DFT results

compound; symmetry; case; lab value; theory; remark; result
PrCuSe2; #14; -; -; HSE; 4f levels left out; computed energy gap 1.6 eV
C12H11BrO2; #4; -; -; r2SCAN + SOC; -; "valence-band spin splitting 0.00 meV; spin splitting Δ_CB 0.00 meV"
Sc5Mo2C7; #65; -; -; r²SCAN; -; worst-axis ρ_0λ 101 ×10⁻¹⁶ Ω m²
KAuZrS3; #11; -; -; r²SCAN; -; volume 24 Å³ per atom
Sn3(BF4)F5; #14; 119Sn Mössbauer spectrum; -; r2SCAN+rVV10; -; average Mössbauer isomer shift (IS) referenced to CaSnO3 or SnO2 3.83 mm/s
PaPuO4; #166; -; -; r2SCAN shifted to the HSE06 gap; -; "computed absorption onset energy minus bandgap 0.03 eV; direct absorption onset at α = 10 μm⁻¹ 2.18 eV; α at 589 nm (direct transitions only) 5.1 per μm; ideal PCE at 0.5 μm absorber thickness (direct transitions only) 21.4 %"
InWO2; #12; -; -; r2SCAN+U; -; "indium 5s density of states at the Fermi energy per eV per indium atom 0.097; indium 5p density of states at the Fermi energy per eV per indium atom 0.13; tungsten 5d density of states at the Fermi energy per eV per tungsten atom 0.25; oxygen 2p density of states at the Fermi energy per eV per oxygen atom 0.099"
Ba3SbO6; #14; -; -; r²SCAN; -; "d ln M/d ln V 0.23; bulk modulus 92.3 GPa"
In3Al13S21; Cm; -; -; r²SCAN; -; elastic stiffness constant C46 1.7 GPa
LaNb2Ge2; #139; -; -; r²SCAN; -; "Nb quadrupolar coupling constant C_Q (absolute value) 22.3 MHz; highest Nb NQR frequency 3.71 MHz; Ge-site V_zz 8.86 ×10²¹ V/m²; asymmetry parameter of the electric field gradient at Ge 0.00; Ge quadrupolar coupling constant C_Q (absolute value) 42.0 MHz; highest Ge NQR frequency 7.00 MHz"
Fr2Na3H5; #12; -; -; r2SCAN shifted to the HSE06 gap; -; "long-wavelength refractive index 1.72; ion-clamped dielectric constant 2.95; refractive index at a wavelength of 589 nm 1.78; optical birefringence (λ → ∞) 0.024; double refraction for 589 nm light 0.029; Abbe no. 17"
YIrPdIn; #216; 193Ir Mössbauer spectrum; -; r²SCAN; -; "δ(Ir) relative to metallic Ir 0.45 mm/s; QS(Ir) 0.00 mm/s"
Ca2RuIrGe2; Ibam; -; -; r²SCAN; -; "L* 73; CIE a* 4; CIE b* 10; C* 10"
CsCN3O6; P21/c; -; -; r²SCAN; -; "hole effective mass along a direction 7° from [10−1] 17 m₀; hole effective mass along a direction 16° from [101] 43 m₀; m*_h,b 46 m₀"
TiPdCu2; #59; -; -; r²SCAN; -; "L* 78; CIE a* 0.00; CIE b* 3; C* 3"
FrVP2S7; C2; -; -; r2SCAN+rVV10; -; mean combined spin moment of each V atom and the polarization it induces 2 μ_B
MoRhPt6; #12; -; -; r²SCAN; -; volume 15 Å³ per atom
CoNiPd4; #65; -; -; r²SCAN; -; "⟨V_Bader⟩(Co) 10.6 Å³; ⟨V_Bader⟩(Ni) 10.8 Å³; ⟨V_Bader⟩(Pd) 15.3 Å³"
C12H14Cu3N16O6; #2; -; -; r2SCAN+rVV10; -; "depth of the opposite-spin VBM below the overall VBM 0.18 eV; opposite-spin conduction band edge above the CBM 1.20 eV"
YIrAs; #189; -; -; r²SCAN; -; "reflectance at 450 nm 41 %; reflectance at 550 nm 45 %; reflectance at 633 nm 49 %; reflectance at 650 nm 49 %"
4H-barium manganite; -; -; BaMnO3 (15R hexagonal perovskite, R-3m): Debye temperature = 358 K (ceramic, calorimetric, relaxation calorimetry); r2SCAN+U; -; "B/G 1.60; longitudinal sound velocity v_L 6.23 km s⁻¹; sound velocity v_T (shear mode) 3.64 km s⁻¹; average acoustic velocity 4.03 km s⁻¹; Debye temperature T_D 514 K; lower limit of lattice thermal conductivity 1.4 W m⁻¹ K⁻¹"
CaIrPdGe2; #119; -; -; r²SCAN; -; "plasma energy ħω_p 4.23 eV; square root of the mean-square Fermi velocity 4.76 ×10⁵ m/s; product of electrical resistivity ρ and carrier mean free path λ 14.1 ×10⁻¹⁶ Ω m²; smallest principal plasma frequency 4.00 eV; maximum plasma energy ħω_p 4.34 eV; figure of merit ρλ along the optimal transport axis 12.6 ×10⁻¹⁶ Ω m²"
Fe4AlGe; #26; -; -; r²SCAN; -; "number of electrons in occupied 3d states per Fe atom 6.8; occupied Fe 3d band center relative to the Fermi level -2.77 eV; number of electrons in occupied 3p states per Al atom 2.6; occupied Al 3p band center relative to the Fermi level -4.02 eV; number of electrons in occupied 4s states per Ge atom 1.4; occupied Ge 4s band center relative to the Fermi level -9.98 eV"
NbPd2Zn; #123; -; -; r²SCAN; -; "position of the reflectivity dip 430 nm; reflectance at the local minimum of the reflection spectrum 46 %"